First-principles data

tetragonal Ga₅P₂As₂Sb (I4̄m2, No. 119) by hybrid DFT (HSE06) -> computed min. direct gap 1.314 eV
rhombohedral double perovskite Ba₂BiSbO₆, in the unit cell of Sr₂BiSbO₆ by HISS -> computed min. direct gap 4.954 eV
tetragonal Cs₂TlVSe₄ (I4̄2m, No. 121), at 1 GPa by evGW0@PBEsol -> computed min. direct gap 3.456 eV
tetragonal CuAuAl₂S₄ (I4̄, No. 82) by hybrid DFT (HSE06) -> computed min. direct gap 2.527 eV
rutile GeO₂ (P4₂/mnm, No. 136) by GW (G₀W₀@r2SCAN) -> computed min. direct gap 4.303 eV; vs lab value: band gap = 4.68 eV (rutile, 10 K, optical absorption)
cubic MgZrIrGa (F4̄3m, No. 216) by hybrid DFT (HSE06) -> computed min. direct gap 1.844 eV
orthorhombic ScAlN₂ (Pmmn, No. 59) by hybrid DFT (HSE06) -> computed min. direct gap 2.022 eV
NaIH6 (R-3m) by hybrid DFT (HSE06) -> computed min. direct gap 1.881 eV, harmonic mean of the directional hole effective masses 0.517 m₀, modulus of rigidity (Hill average) 2.75 GPa, E_Hill 7.57 GPa, isotropic Poisson ratio (VRH) 0.379, longitudinal wave velocity of the polycrystalline aggregate 2.872 km/s
trigonal Al₆NP₅ (P3m1, No. 156) by rev-vdW-DF2 -> computed min. direct gap 0.726 eV
Sr2BN2I (R-3m) by hybrid DFT (HSE06) -> computed min. direct gap 3.913 eV
tetragonal Ca₄AsSeSCl (I4̄m2, No. 119), under uniaxial strain of +1% in the [100] direction by DFT (r2SCAN) -> computed min. direct gap 1.793 eV
hexagonal delafossite ScCuO₂, under uniaxial strain of +1% in the [0001] direction by DD-r2SCANH -> computed min. direct gap 4.145 eV; vs lab value: unstrained ScCuO2 (3-layer polytype, R-3m): optical gap = 3.88 eV (powder, UV-vis absorption spectra)
rhombohedral SbInO₃ (R3c, No. 161) by hybrid DFT (HSE06) (remark: doubtful: this method may have relaxed the cell to another structure than the given one) -> computed min. direct gap 4.485 eV
Sr3SSe2 (P-3m1), at 0.5 GPa by PBEsol+D3(BJ) -> computed min. direct gap 2.535 eV
MgPb3SnSe5 (R3m) by hybrid DFT (HSE06) -> computed min. direct gap 0.596 eV, harmonic mean of the directional hole effective masses 0.145 m₀
trigonal Al₂PAs (P3m1, No. 156), at 1 GPa by hybrid DFT (HSE06) -> computed min. direct gap 2.805 eV
orthorhombic Cs₄Au₂SbAs (Amm2, No. 38) by PBEsol+D3(BJ) -> computed min. direct gap 0.914 eV
Cs2AgBiCl6 double perovskite (Fm-3m), -2.4% biaxial strain in the (001) plane by PBE0 -> computed min. direct gap 4.427 eV
triclinic CaZrPbO₅ (P1̄, No. 2) by hybrid DFT (HSE06) -> computed min. direct gap 3.143 eV
Pb4SeTe3 (P4/mmm), +3% biaxial strain in the (110) plane by DFT-PBEsol -> computed min. direct gap 0.313 eV
cubic BaY₂O₄ (Fd3̄m, No. 227) by HISS+SOC -> computed min. direct gap 5.983 eV, harmonic mean of the directional hole effective masses 1.306 m₀, modulus of rigidity (Hill average) 38.10 GPa, E_Hill 103.2 GPa, isotropic Poisson ratio (VRH) 0.354, longitudinal wave velocity of the polycrystalline aggregate 5.709 km/s; vs lab value: BaY2O4 (orthorhombic, Pnma): Young's modulus = 108 GPa
Cs2Al2P2S (C2/m), +2% biaxial strain in the (001) plane, other dimensions held by hybrid DFT (HSE06) -> computed min. direct gap 2.792 eV, ΔE vs. the undeformed cell 5.971 meV/atom, average of the two in-plane principal stresses (tension taken as positive) 1.625 GPa
tetragonal K₂TeO₄ (I4/mmm, No. 139) by hybrid DFT (HSE06) -> computed min. direct gap 3.891 eV
BeHgGeSe4 (I-4) by hybrid DFT (HSE06) -> computed min. direct gap 1.734 eV